Calculated properties

DFT-HSE06 run on ordered Zr₀.₂₅Ti₀.₇₅O₂ (space group Pc, no. 7) finished: average volume per atom = 11.2 Å3/atom
r²SCAN+rVV10 run on Rb₃Cu₅Se₅ (rubidium copper selenide) (space group Imm2, no. 44) finished: average volume per atom = 25.5 Å3/atom
DFT-r2SCAN run on RhCuSi (space group Pnma), (101) surface finished: surface energy γ = 1.49 J m⁻²
r²SCAN, for the best-conducting or the mean polarisation run on Li₄ScZn₁₂Al₁₂ intermetallic (space group I-43m, no. 217) (remark: above a zero of ε1 at 0.87 eV that is too damped to count) finished: lowest plasmon energy (best-conducting or mean polarization) = 13.94 eV
DFT-r2SCAN run on Nd₃Au₃As₄ (neodymium gold arsenide) (space group I-43d, no. 220) (remark: 4f moments left out) finished: total magnetic moment per atom = 0.00 μ_B/atom
DFT-r2SCAN run on Sn₈Ge₃Si (space group P-4, no. 81) finished: calculated band-gap energy = 0.62 eV
DFT-r2SCAN run on PtSe (platinum selenide) (space group P4₂/mmc, no. 131) finished: ρ = 10.51 g cm⁻³, decomposition energy (negative if stable) = 17 meV/atom, atomization energy per atom = 4.48 eV per atom
DFT-r2SCAN run on LiPd3H4 (space group Pbam), (021) surface finished: surface energy γ = 0.76 J m⁻²
DFT-r2SCAN run on LiCuSb (lithium copper antimonide) (space group P4/nmm, no. 129), (0 0 1) slab finished: electron work function = 4.41 eV
r²SCAN, from the optical spectrum run on Ni₂OsIr₂ intermetallic (space group C2/m, no. 12) finished: intraband plasma frequency = 4.64 eV
r²SCAN+rVV10 run on MoB4 (space group R-3m), (10-11) surface finished: surface energy γ = 2.74 J m⁻²
DFT-r2SCAN run on NaCaTi₃NbV₂Co₆Sb₈ (space group Pm, no. 6) finished: ρ = 6.82 g cm⁻³, decomposition energy (negative if stable) = 35 meV/atom, atomization energy per atom = 4.21 eV per atom
G0W0 with spin-orbit coupling run on GaGeSiP (space group R3m, no. 160) finished: calculated band-gap energy = 1.37 eV
DFT-r2SCAN run on Mg₆Pd₃Sn intermetallic (space group P4/mmm, no. 123), (0 0 1) slab finished: electron work function = 4.32 eV
r²SCAN+rVV10 run on BaTiWO₆ (barium titanium tungsten oxide) (space group Pmc2₁, no. 26) finished: total magnetic moment per atom = 0.00 μ_B/atom
r²SCAN+D4 run on Nb2Si2P5 (space group R3m), (0001) surface finished: surface energy γ = 0.14 J m⁻²
DFT-r2SCAN run on Cu₂MgHfO₄ (copper magnesium hafnium oxide) (space group P2/m, no. 10) finished: ρ = 6.56 g cm⁻³, decomposition energy (negative if stable) = 61 meV/atom, atomization energy per atom = 5.70 eV per atom
r²SCAN+rVV10 run on CaHgO2 (space group R-3m) finished: average volume per atom = 17.0 Å3/atom
DFT-r2SCAN run on Cu₂PdTe₃ (copper palladium telluride) (space group P6₃/mmc, no. 194) finished: compression modulus = 86 GPa
Boltzmann equation in PET-MAD, on a structure that the potential relaxed and DFT didn't run on ZnIn₂SnP₄ (zinc indium tin phosphide) (space group I-4, no. 82), temperature: 300 finished: ratio of coherences' conductivity κC to total lattice thermal conductivity at room temperature (Boltzmann equation, machine-learned force field) = 0.14 %, relative contribution of four-phonon processes to the scattering of heat-carrying modes at room temperature, from the Boltzmann transport equation with a machine-learned potential = 20.2 %, Λ at κ_cum/κL = 0.5 (MLP-based phonon BTE, 300 K) = 391.3 nm, aa component of the lattice thermal conductivity tensor at room temperature (phonon Boltzmann equation, ML interatomic potential) = 37.50 W/(m K), κph,b (300 K, MLIP + BTE) = 37.50 W/(m K), c-axis lattice thermal conductivity at room temperature from the Boltzmann transport equation with a machine-learned potential = 35.08 W/(m K)
r²SCAN+rVV10 run on MgTa₂O₆ (magnesium tantalum oxide) (space group P4₂/mnm, no. 136) finished: total magnetic moment per atom = 0.00 μ_B/atom
r²SCAN+U+rVV10 run on lepidocrocite (FeO(OH)) (space group Cmc2₁, no. 36) finished: heat of formation = -1.46 eV per atom; vs lab value: formation enthalpy = -549.6 kJ/mol (at 298 K, by acid-solution calorimetry)
DFT-r2SCAN run on KZnCrO4F (space group P-1) finished: heat of formation = -2.11 eV per atom
DFT-r2SCAN run on Na2LiTaNb2O6 (space group P63/mmc) finished: average volume per atom = 10.4 Å3/atom
DFT-r2SCAN run on MnFe₆Co₂ intermetallic (space group C2/m, no. 12), (0 1 0) slab finished: surface energy γ = 2.43 J m⁻²
HSE06 with spin-orbit coupling where it matters, at 300 K run on ZnGaAsS (space group Pmm2), carriers: holes finished: HSE06 hole DOS mass = 0.57 m_e
DFT-r2SCAN run on Mg₃B₃C₃Bi (space group R3, no. 146) finished: total magnetic moment per atom = 0.00 μ_B/atom
linear response in r²SCAN run on Ba₃Nb₄O₁₂ (barium niobium oxide) (space group Im-3m, no. 229), spin-orbit: if heavy finished: electron-phonon coupling parameter λel-ph = 0.23
r²SCAN+rVV10 run on Cs₂Mg₈Te₉ (cesium magnesium telluride) (space group Pm-3m, no. 221) finished: compression modulus = 17 GPa
DFT-r2SCAN run on ordered Zn₆Ga₀.₅Al₁.₅Sb₄Te₅ (space group P1, no. 1) finished: average volume per atom = 29.6 Å3/atom
r²SCAN, for the best-conducting or the mean polarisation run on Ti₄ON₃ (space group Pm-3m, no. 221) finished: lowest plasmon energy (best-conducting or mean polarization) = 3.18 eV
Slack's formula on r²SCAN's elastic constants run on Pt₂TiO₆ (platinum titanium oxide) (space group C2/m, no. 12) finished: κ_lat at room temperature from Slack's equation = 3.3 W/(m K)